Calculated properties

According to WC, the NbP(110) surface [I4₁md] (4.7 Å film) has a WF of 4.6 eV. At the MACE-MPA-0 (machine-learned potential) level, Pd₂Ni₅IrSi₈ [Cm] shows an average volume per atom of 13 Å³ per atom. According to DFT (PBEsol), ordered Zr₀.₅Ti₀.₅GeO₄ [Immm] has a Voigt–Reuss–Hill shear modulus of 112.3 GPa, a Hill-averaged Young's modulus of 287.9 GPa and a ΔH_mix relative to TiGeO₄ (Cmmm) and ZrGeO₄ (Cmmm) of 5.720 meV per atom. At the PET-OMat-S (machine-learned potential) level, BaLaBiCl8 [C2] shows an average volume per atom of 27 Å³ per atom. According to DFT (PBEsol), Nb substituting for Mo (site 1 of 2) in WMoSi4 [P2] (1 in 6) has a lattice parameter a of 6.570 Å, a lattice parameter b of 4.606 Å, a cell length c of 7.968 Å, a ⟨dNN⟩ (dopant site, 10-fold coordination) of 2.628 Å and a relative change in mean atomic volume of 0.618 %. According to DFT (PBE), the (11-20) surface of Ge3C [R3m] (7.1 Å film) has a WF of 4.2 eV. At the r2SCAN meta-GGA level, the PdNiGeSi(001) surface [P2₁] (16.7 Å film) (remark: doubtful: the cells may differ in a second way, such as a distortion that only some of them made, so their differences needn't come from the stated change) shows a surface energy γ of 0.9 J m-2. At the SCAN level, Ga3AlN4 [Pm] shows a theoretical energy gap of 3.0 eV. In experiments on Al0.25Ga0.75N (alloy, amorphous), the optical gap is 4.1 eV (film, from transmission cutoff near 300 nm, UV-visible transmission). At the DFT (PBE) level, LiMg₂Ag₃ [P-3m1] shows a theoretical energy gap of 0.0 eV. At the DFT (PBEsol) level, the point defect Pd_Pt in damiaoite (PtIn₂) (1 in 8) shows a substitution energy of 0.2 eV. According to r2SCAN meta-GGA, TiIrSi₂ [P2₁/m] has a lattice parameter a of 4.685 Å, a lattice parameter b of 3.982 Å, a cell length c of 6.163 Å, a ρ_calc of 8.688 g/cm^3, an average nearest-neighbor distance ⟨dNN⟩ of 2.435 Å and a conventional-cell β of 99.93 degrees. According to HSE06 hybrid DFT, the β-Si₃N₄(0001) surface (4.4 Å film) has a theoretical minimum direct band gap of 2.671 eV. Measurements on bulk Si3N4 (cubic spinel, Fd-3m) find a band gap of 4.8 eV (powder, soft X-ray absorption and emission spectroscopy). According to PET-MAD-S 1.6 (machine-learned potential), CsSrBrCl2 [P4mm] has a K0 of 17 GPa. At the DFT (PBEsol) level, the point defect W_Mo in MoRu₇ [Cmm2] (1 in 4) shows a lattice parameter a of 5.418 Å, a lattice parameter b of 8.551 Å, a cell length c of 4.685 Å, a ⟨dNN⟩ (dopant site, 12-fold coordination) of 2.683 Å and a relative change in mean atomic volume of 0.113 %. At the r2SCAN meta-GGA level, the chalcopyrite AgInS₂(110) surface [I-42d] (8.4 Å film) shows a conduction band minimum below the vacuum level of 4.5 eV. According to rev-vdW-DF2, a 2D form of SnPtS₄ [C2/m] (2 layers) has a theoretical energy gap of 1.0 eV. According to DFT (PBEsol), Co3Ag3Sb2 [P4mm] has a lattice parameter a of 3.957 Å and a cell length c of 7.974 Å. According to optB88-vdW, ordered Sn₀.₂₅Si₀.₅Ge₀.₂₅ [P3m1] has an average volume per atom of 25 Å³ per atom. According to DFT-LDA, a 2D form of H₂CdO₂ has a conduction band minimum below the vacuum level of 2.4 eV. At the DFT (PBEsol) level, Pb₃S₂Se [P-3m1] shows a K0 of 58 GPa. According to DFT-LDA, the ordered In₀.₅Ga₀.₅As₀.₅Sb₀.₅(11-20) surface [R3m] (8.5 Å film) has a conduction band minimum below the vacuum level of 4.2 eV. According to MACE-MPA-0 (machine-learned potential), Al2AsP [Pmc21] has an E_f of -0.6 eV atom⁻¹. At the DFT (PBE) level, ordered Zr₀.₅Ti₀.₅Si₂ [Amm2] (remark: doubtful: it includes the strain energy of another functional's geometry) shows an E_f of -0.6 eV atom⁻¹. At the DFT (PBEsol) level, the (111) surface of vacancy-ordered double perovskite Rb2PdCl6 [Fm-3m] (5.7 Å film) shows an IP of 6.7 eV. According to DFT (PBEsol), the ordered Ta₀.₅Nb₀.₅C(110) surface [P4/mmm] (6.7 Å film) has an average nearest-neighbor distance ⟨dNN⟩ of 2.148 Å, a film thickness t from the outermost nuclear positions of 4.613 Å and a minimum nearest-neighbour distance of 2.071 Å. According to DFT (PBE), the CoCu(11-20) surface [P-6m2] (6.2 Å film) has a total magnetic moment per atom of 0.9 μB per atom. According to DFT (PBEsol), the (11-20) surface of γ-MoC [P-6m2] (8.7 Å film) (remark: doubtful: it includes the strain energy of another functional's geometry) has a surface energy γ of 3.8 J m-2. According to DFT (PBE), Be₃ZnSSe₃ [R3m] has an electron effective mass m* of 0.42 m0. According to DFT-LDA, the (111) surface of Pt3Cd [Pm-3m] (11.5 Å film) has a WF of 5.4 eV. According to r2SCAN meta-GGA, the neutral point defect v_V (next to 2 Ni, 8 Pt and 2 V) in VPtNi [Pmmm] (36-atom cell, from the pure elements) (remark: doubtful: it includes the strain energy of another functional's geometry) has a formation energy E_f of 2.6 eV. At the PBE+D3(BJ) level, the rutile GeO₂(001) surface (5.8 Å film) shows an IP of 8.1 eV. At the r2SCAN meta-GGA level, Ti₂FeCo₂Ga [Cmcm] (remark: doubtful) shows a total magnetic moment per atom of 0.5 μB per atom.